Computed values

Formula	Space group	System	Theory	Remark	Result	measured
SnNb2O6	C2/c	gap: HSE06, wavelength: 589, thickness: 500	r2SCAN with independent particles and HSE06's gap, where absorption reaches 1 per μm	by direct transitions alone, 0.13 eV above the indirect gap	threshold energy hν for an absorption coefficient of 1 per micron 2.67 eV	-
Ti8CN7	Fm-3m	-	DFT-r2SCAN	-	net magnetic moment μ 0.0 Bohr magnetons per atom	-
cubic Laves phase YCo2	Fd-3m	-	DFT-r2SCAN	-	largest site-resolved magnetic moment 1.47 μB; spontaneous magnetization 0.50 T; magnitude of the spin polarisation of the Fermi-level density of states 75 %; ferromagnetic stabilization energy relative to the lowest competing magnetic order 35 meV per magnetic atom	YCo2 (amorphous): saturation moment per atom 1.07 μB (per Co atom, extrapolated to 0 K)
VFe4Co	P4/mmm	-	DFT-r2SCAN	-	G 95 GPa; elastic modulus (E) 240 GPa	-
ZnGeAsP	I212121	temperature: 600, bands: hse06, doping: 20	Boltzmann transport at a constant relaxation time (r2SCAN's bands fitted to HSE06's, with spin-orbit coupling)	-	Seebeck coefficient at 600 K and a hole concentration of 10²⁰ cm⁻³ in the constant relaxation time approximation 198 μV K⁻¹; p-type conductivity mass at 600 K and a doping level of 10²⁰ cm⁻³ 0.47 m_e; Nv*K* for holes (p = 10²⁰ cm⁻³, T = 600 K) 3.2; p-type PF_max (600 K, τ = 10 fs) 33.9 μW/(cm K²); doping-optimized p-type power factor along the most favorable axis at 600 K for a 10 fs scattering time 35.1 μW/(cm K²); p-type power factor anisotropy at 600 K (best-axis peak over worst-axis value at the same doping) 1.1	-
KBaGdWO6	F-43m	-	DFT-HSE06	-	calculated VBM–CBM gap 3.9 eV	-
Hg2GeSiSb4	I-4	-	r2SCAN+rVV10	-	volume per atom 30 A^3/atom	-
Y2SeS2	Immm	-	HSE06+D3	-	E_form -2.3 eV/atom	-
Sr2Bi2O2S3	C2/m	-	r2SCAN+rVV10	-	E_form -1.8 eV/atom	-
CuIn5Te8	C2	-	r2SCAN+rVV10	-	calculated VBM–CBM gap 0.5 eV	CuIn5Te8 (alloy, I-42m): band gap 0.94 eV (UV-vis absorption)
Ag2MgGeO4	I-4	-	DFT-HSE06	-	calculated direct band gap 2.18 eV	-
VWMnB4	Imm2	-	DFT-PBEsol	-	minimum eigenvalue of the electron-phonon resistivity tensor ρe-ph at 300 K 17.19 uOhm cm; unsigned mean current spin polarisation with phonon scattering alone 0.00 %; phonon-limited current spin polarization P, maximized over direction 0.00 %	-